r2SCAN+rVV10 gives Nb5Se2 [No. 139] a volume of 18.9 Å³ per atom.
r2SCAN+D4 predicts that As2Te [No. 13] has a volume of 30.5 Å³ per atom.
DFT-r2SCAN predicts that TiCuGe [P63/mmc] has a density of 7.15 g/cm³, an energy above competing phases of 69 meV/atom, a cohesive energy of 4.57 eV/atom and a states at Fermi level of 0.38 per eV per atom.
r2SCAN+rVV10 predicts that Hg4B6O11 [C2] has a density of 6.52 g/cm³ and a cohesive energy of 5.35 eV/atom.
r2SCAN+rVV10 gives O1-CoO2 (remark: the magnetic order is undecided) a net moment of 0.00 μB per atom.
DFT-PBE gives CsTlSe [P63mc] an energy of formation of -0.75 eV per atom.
DFT-r2SCAN gives Fe4KCsO7 [No. 186] a density of 4.22 g/cm³, an energy above competing phases of 38 meV/atom and a cohesive energy of 4.79 eV/atom.
HSEsol gives ZnNaP [No. 194] a net moment of 0.00 μB per atom.
DFT-r2SCAN gives SnHgSrBa [No. 216] a density of 6.42 g/cm³, an energy above competing phases of 6 meV/atom and a cohesive energy of 2.63 eV/atom.
DFT-r2SCAN predicts that YHf2NbO8 [C2] has a density of 7.88 g/cm³, an energy above competing phases of 52 meV/atom and a cohesive energy of 7.41 eV/atom.
DFT-r2SCAN predicts that Ga5AlB6O18 [No. 2] has a net moment of 0.00 μB per atom.
DFT-HSE06 predicts that Al(SO4)F [Pna21] has a calculated least direct gap of 8.49 eV, a density of 2.88 g/cm³ and an energy above competing phases of 6 meV/atom.
DFT-r2SCAN gives FeKSe2 [No. 14] a density of 3.69 g/cm³, an energy above competing phases of 26 meV/atom and a cohesive energy of 3.55 eV/atom.
DFT-r2SCAN gives AuAgEu2Sb2 [No. 187] a net moment of 2.33 μB per atom.
DFT-r2SCAN gives CdCu2La2 [No. 127] a density of 7.11 g/cm³, an energy above competing phases of 13 meV/atom, a cohesive energy of 3.60 eV/atom and a states at Fermi level of 0.87 per eV per atom.
DFT-r2SCAN gives NiBN [R3m] a net moment of 0.23 μB per atom.
r2SCAN+rVV10 predicts that IrCuLa2O6 [No. 2] has a largest atomic moment of 0.63 μB, a magnetisation of 0.19 T, a size of the spin polarisation at Fermi level of 100 % and a lead of parallel spins over the best other order of 16 meV per magnetic atom. Measurements on IrCuLa2O6 (triclinic double perovskite, P-1) find an ordered moment of 0.69 μB (for Cu, 1.6 K, neutron powder diffraction).
r2SCAN+rVV10 gives eitelite Na2MgC2O6 a density of 2.81 g/cm³, an energy above competing phases of -9 meV/atom and a cohesive energy of 5.40 eV/atom. Experimentally, it has a density of 2.73 g/cm³ (eitelite).
DFT-r2SCAN predicts that RuCoCa2O6 [No. 14] has a net moment of 0.30 μB per atom.
DFT-r2SCAN gives Mn4Cu3LaO11 [No. 8] a volume of 10.4 Å³ per atom.
DFT-HSE06 gives AuLu2LiO4 [No. 160] a volume of 14.2 Å³ per atom.
DFT-r2SCAN predicts that AgBSe2 [No. 122] has a net moment of 0.00 μB per atom.
DFT-r2SCAN gives Na2AgSb [F-43m] a volume of 22.1 Å³ per atom. As measured, Na2AgSb (Cmcm) has a volume of 26.50 Å³/atom (diffraction).
PBE0 gives Tl3AlF6 [C2/m] an energy of formation of -2.62 eV per atom.
r2SCAN+rVV10 predicts that TaK3S4 [No. 62] has a calculated least direct gap of 3.09 eV.
DFT-r2SCAN gives FeWSi [No. 63] (spin-restricted) a bulk modulus of 307 GPa.
DFT-r2SCAN gives AlCuNi [No. 164] a bulk modulus of 168 GPa.
r2SCAN+U predicts that Na2Co(SeO4)2·2H2O [No. 2] has a volume of 10.8 Å³ per atom.
r2SCANh predicts that AlLaNaF7 [No. 4] has an energy of formation of -3.99 eV per atom.
DFT-PBE gives EuLiP [No. 194] a volume of 20.4 Å³ per atom.
DFT-HSE06 predicts that BiBaK [No. 216] has a calculated band gap of 1.27 eV.
r2SCAN+rVV10 predicts that Sc5SbS5Cl8 [No. 6] has an energy of formation of -2.05 eV per atom.